DFT results

Na1 Ta1 Te2 (space group No. 194) | r2SCAN+rVV10 | volume 25 Å³/atom
Er1 Tl1 (space group No. 221) | r²SCAN | volume 26 Å³/atom; vs observed: volume 25.64 Å³/atom (diffraction)